- MgGa2Al2 in I4/mmm, neutral antisite Al on the Mg sublattice (Al_Mg), 45-atom cell: HSE06 hybrid DFT (remark: doubtful) density of states within about 0.4 eV of the Fermi level 0.244 states/eV per atom
- MgCrGaS4 in Imma, neutral Cr vacancy (V_Cr), 28-atom cell: DFT (PBEsol) net spin moment of the cell 6 μB, largest spin moment on one atom 2.630 μB
- KNa2YCl6 in R3, O substituting for Cl (site 1 of 2), 1 in 18: r2SCAN meta-GGA net spin moment of the cell 1 μB, largest spin moment on one atom 0.885 μB
- SbAlTe3 in P21/m: r2SCAN meta-GGA lattice constant a 8.263 Å, lattice constant b 4.081 Å, lattice constant c 11.01 Å, density 4.761 g/cm³, mean distance to the nearest neighbour 2.731 Å, β of the conventional cell 93.30 °
- LaIn2Sn in P4/mmm: r2SCAN+SOC density of states within about 0.4 eV of the Fermi level 0.481 states/eV per atom
- Mn2FeSn in F-43m, neutral antisite Fe on the Mn sublattice (Fe_Mn) (next to 4 Fe and 4 Mn), 32-atom cell: DFT (PBEsol) (remark: doubtful) mean outward shift of the defect site's first shell of neighbours -0.019 Å, largest shift of a host atom 0.037 Å
- V3RhAu in I4mm: r2SCAN meta-GGA density of states within about 0.4 eV of the Fermi level 0.835 states/eV per atom
- CuGaCl2I2 in P1, Br at the Cl position (Br_Cl) (site 1 of 2), 1 in 12: PET-OMat-S (machine-learned potential) substitution energy 0.42 eV
- rock-salt YN in Fm-3m, Si substituting for N, 1 in 27: r2SCAN meta-GGA (remark: doubtful: the moment doesn't fit the electron count, so bands are partly filled on this k-mesh) theoretical gap between filled and empty levels 0.000 eV
- Zr6MoAg in C2/m, Pb at the Mo position (Pb_Mo), 1 in 4: HSE06 hybrid DFT density of states within about 0.4 eV of the Fermi level 0.807 states/eV per atom
- GaAl3N2P2 in Cm: DFT (PBEsol) elastic Debye temperature 565.2 K
- RuIr3 in P4/mmm, (110) surface plane, 7.6 Å film: HISS (remark: doubtful: it includes the strain energy of another functional's geometry) surface energy 3.77 J/m2
- Nb2Mo2CN3 in P2/m, (110) surface plane, 12.7 Å film: DFT (PBEsol) theoretical band gap 0.00 eV
- La2Pd2SiAs in P-6m2, (11-20) surface plane, 8.6 Å film: r2SCAN meta-GGA density of states within about 0.2 eV of the Fermi level 0.697 states/eV per atom
- Ca3Fe3Si2SbO14 in P321, neutral Si vacancy, 46-atom cell: r2SCAN meta-GGA (remark: not the ground state; doubtful) mean outward shift of the defect site's first shell of neighbours 0.250 Å, largest shift of a host atom 0.582 Å
- Hf3Co3Ga in Cmcm, Sn at the Ga position (Sn_Ga), 1 in 6: BEEF-vdW (remark: doubtful: it includes the strain energy of another functional's geometry) substitution energy 0.80 eV
- HoCd2 in P6/mmm, (11-20) surface plane, 9.8 Å film: DFT (PBEsol) mean distance to the nearest neighbour 2.979 Å, distance between the film's outermost nuclei 7.509 Å, shortest distance between two atoms 2.798 Å
- Lu2Si2O7 in P21/c: HSE06 hybrid DFT volume 12.5 Å³/atom; vs measured: Lu2Si2O7 (C2/m): volume 12.51 Å³/atom (293 K, diffraction)
- Fe2Pd8Sb in C2/m: DFT (PBEsol) volume 14.6 Å³/atom
- NbCoP in Pnma, (010) surface plane, 5.4 Å film: HISS theoretical band gap 0.00 eV
- copper germanide (Cu3Ge) in P6_3/mmc: r2SCAN+rVV10 volume 12.2 Å³/atom
- Ca3SiO in Imma, Hf at the Ca position (Hf_Ca) (10-fold site), 1 in 18: r2SCAN meta-GGA (remark: doubtful: the moment doesn't fit the electron count, so bands are partly filled on this k-mesh) net spin moment of the cell 0.519 μB, largest spin moment on one atom 0.149 μB
- CsNaHgTe2 in I-4m2: r2SCAN meta-GGA energy of formation -0.88 eV/atom
- CrClBr2 in C2/m, two-dimensional crystal, 1 layer: r2SCAN+rVV10 mean distance to the nearest neighbour 2.426 Å, height between the outermost atoms 2.883 Å, lattice constant a 6.287 Å, lattice constant b 10.63 Å
- GaAlNP in P3m1, (11-20) surface plane, 3.5 Å film: HSE06+D3(BJ) theoretical smallest direct gap 3.551 eV
- In2GaAlP4 in Pm, neutral P vacancy (V_P) (site 3 of 8), 32-atom cell, from the pure elements: PBEsol+D3(BJ) (remark: doubtful: it includes the strain energy of another functional's geometry) defect formation energy 3.74 eV
- hcp Ru in P63/mmc, Ag substituting for Ru, 6.25% Ag: DFT-LDA density of states within about 0.4 eV of the Fermi level 0.933 states/eV per atom
- Ti6ZnGa in P4/mmm, neutral Zn-on-Ti antisite (next to 4 Ga and 8 Ti), 32-atom cell, from the pure elements: HSE06 hybrid DFT (remark: doubtful: it includes the strain energy of another functional's geometry) defect formation energy 0.17 eV
- Pd8Au3 in C2/m: HSE06 hybrid DFT (remark: doubtful: it includes the strain energy of another functional's geometry) energy of formation -0.08 eV/atom
- Zr4TiIn5 in P4/mmm: DFT (PBEsol) volume 20.7 Å³/atom
- In6Al2PtO8 in Fm-3m: r2SCAN meta-GGA mean electron mass 0.19 m_e
- Y3NiCu2Al3 in P-62m, (10-10) surface plane, 12.0 Å film: r2SCAN meta-GGA density of states within about 0.2 eV of the Fermi level 0.817 states/eV per atom